Simulation summary

compound & space group & case & theory & remark & theoretical band gap [eV] & measured \\
\hline
Nb8 Re1 & I4/mmm & 16 GPa & GAM & - & 0.00 & - \\
C17H15NO4 & P1 & 3 GPa & r2SCAN+D4 & - & 2.43 & - \\
Cl2 O1 Se1 & P21/m & - & HSE06+D3 & - & 4.43 & - \\
C6H8N2O4 & P21/c & - & HSE06+D3(BJ) & - & 4.63 & - \\
C3 Mo1 Ta1 Ti1 & P3m1 & 12 GPa & HSE06 & - & 0.00 & - \\
Ba1 C2 & C2/m & - & HSE06@PBE & - & 3.09 & - \\
A7 P & R-3m & -3% biaxial strain in the (0001) plane, other dimensions held & rev-vdW-DF2 & - & 0.00 & unstrained P (black phosphorus): band gap 0.3 eV (layered) \\
La4 O12 Ti3 & R-3 & [11-20], [1-100] shear strain component = +3.6% & HSE06 & - & 4.44 & unstrained La4 O12 Ti3 (R-3): band gap 3.9 eV (powder, diffuse reflectance) \\
Cl2 Ge1 La2 & R-3m & +2.4% biaxial (0001) strain at constant perpendicular cell length & rev-vdW-DF2 & - & 0.52 & - \\
Cd1 Cl6 K4 & R-3c & +3% biaxial (0001) strain at constant perpendicular cell length & GW (G₀W₀@r2SCAN) & - & 6.79 & - \\
Cl12 Re1 Te2 & P-1 & under uniaxial strain of -2.4% in the [001] direction & GW (G₀W₀@r2SCAN) & - & 2.61 & - \\
C5 Mo1 Nb1 Si3 & R3m & - & r²SCAN & - & 0.00 & - \\
F1 I1 Rb1 & I4/mmm & with the lattice vectors of CsIF & PBE0 & - & 3.32 & - \\
B3 F1 O9 Sr5 & Cm & with the lattice vectors of Ca5B3O9F & HSE06 & - & 6.23 & - \\
Hg1 Ir1 Li2 & I4/mmm & - & HSE06 & - & 0.00 & - \\
ordered GaSe0.5S0.5 & Cm & under uniaxial strain of -1% in the [100] direction & evGW@r2SCAN & doubtful: the step to a band edge, which was taken from another method's bands, may not hold here & 2.56 & - \\
Ni5 V1 & C2/m & - & HSEsol & - & 0.00 & - \\
Ru1 Ti2 & P-3m1 & - & PBEsol & - & 0.00 & - \\
Nb2 Ru6 Ta3 Ti1 & P4mm & - & HSE06 & - & 0.00 & - \\
Ag2 Al1 Ga1 Se6 Zn2 & P1 & - & HISS & - & 1.71 & - \\
Hg2 Se1 Te3 Zn2 & Cm & - & r²SCAN & - & 0.00 & - \\
Nb4 Ti1 & I4/m & - & LAK & - & 0.00 & - \\
S1 Sb2 Se2 & R3m & - & HSE12s & - & 0.67 & S1 Sb2 Se2 (alloy, Pnma): band gap 1.25 eV (nanostructure, optical absorption) \\
MnCo2Zn3 & Cmmm & +1% biaxial strain in the (001) plane & PBEsol & - & 0.00 & - \\
Al1 As1 In1 P1 & P3m1 & under uniaxial strain of -1.5% in the [1-100] direction & LDA & - & 0.71 & - \\
As1 Cd1 P1 & C2 & - & PBEsol & - & 0.56 & - \\
As5P & - & sheet & PBEsol & - & 0.25 & - \\
ordered Hf0.5Zr0.5S3 & Pm & - & HSE06+D3(BJ) & - & 1.95 & - \\
Cd1 Se5 Sn4 & I4/m & under biaxial strain of +0.75% in the (001) plane & optB88-vdW & - & 0.00 & - \\
As3 Cd1 Cs1 Mg3 & Pmm2 & - & PBEsol & - & 1.01 & - \\
Ge2 La2 Mg1 Zn1 & Immm & - & HSE06 & - & 0.00 & - \\
Fe1 Ir4 La2 Si3 & P-4m2 & - & HSE06 & not the ground state & 0.00 & - \\